Simulation summary

According to mBEEF, AgInSn [C2/m] has an electronic DOS in a window of about ±0.2 eV centered on the Fermi energy of 0.442 states/eV per atom. According to HSE06, RhMn [Pm-3m] has a theoretical band gap of 0.00 eV. At the PBEsol level, tetragonal Sc2BC2 [I4/mmm, no. 139] (+0.75% biaxial strain in the (001) plane) shows an electronic DOS in a window of about ±0.2 eV centered on the Fermi energy of 0.372 states/eV per atom, a strain energy per atom of 1.440 meV per atom and a mean in-plane normal stress in the tension-positive convention of 2.712 GPa. In experiments on unstrained GaAs (F-43m), the electron mass is 0.068 m_e (Γ valley). According to r2SCAN, wurtzite gallium arsenide [P6_3mc, no. 186] (-1.5% biaxial strain in the (11-20) plane) (remark: doubtful: two programs disagree under PBEsol) has an electron effective mass of 0.15 m₀. At the r2SCAN level, tetragonal Ir3Pt2Al5 [P4/mmm, no. 123] shows a cell volume per atom of 13.9 Å³ per atom. According to PBEsol+DMFT, tetragonal RuPtPdNi5 [P4/mmm, no. 123] has a largest long-lived d-shell local moment in the paramagnetic state of 0.431 μB, a largest unscreened (instantaneous) d-shell local moment of 1.594 μB and a mass enhancement m*/m of 1.661. According to PBEsol, orthorhombic SrCu2O3 [Cmmm, no. 65] (+1.2% shear strain between [001] and [010]) has an electronic DOS in a window of about ±0.2 eV centered on the Fermi energy of 0.312 states/eV per atom, a strain energy per atom of 0.109 meV per atom and a shear stress component of 0.224 GPa. At the r2SCAN level, half-Heusler TiPtGe (+1.2% biaxial strain in the (110) plane) shows a theoretical band gap of 0.97 eV. According to HSE06, cubic Cs2ThBr6 [Fm-3m, no. 225] has a cell volume per atom of 42.2 Å³ per atom. Measurements on unstrained CdTiO3 (Pna21) find a volume of 11.03 Å³/atom (diffraction). According to PET-OMAD-S (machine-learned potential), CdTiO3 [Pnma] (+0.8% uniaxial strain along [001]) has a cell volume per atom of 10.9 Å³ per atom. At the r2SCAN level, trigonal B6PBi3Sb2 [P3m1, no. 156] shows a cell volume per atom of 18.3 Å³ per atom. According to HSE06, Mn2Hg2SeTe3 [Cm] has a net magnetization of 1.25 μ_B/atom. At the SevenNet-l3i5 (machine-learned potential) level, tetragonal CdPt2Al [P4/mmm, no. 123] (on the lattice of MgPt2Al) shows a polycrystalline shear modulus in the Voigt-Reuss-Hill approximation of 33.85 GPa, an E_Hill of 96.34 GPa, a second-order elastic constant C11 of 238.0 GPa, a second-order elastic constant C12 of 186.2 GPa, a second-order elastic constant C13 of 195.0 GPa and a second-order elastic constant C33 of 255.3 GPa. At the HSEsol level, Nb3Ag [Pm-3n] shows an incompressibility of 188 GPa. At the LDA level, monoclinic B2SbAs [Cm, no. 8] shows a theoretical band gap of 0.61 eV. At the r2SCAN level, rhombohedral Ru2Co3Si10 [R-3m, no. 166] (at 5 GPa) shows an electronic DOS in a window of about ±0.4 eV centered on the Fermi energy of 0.313 states/eV per atom.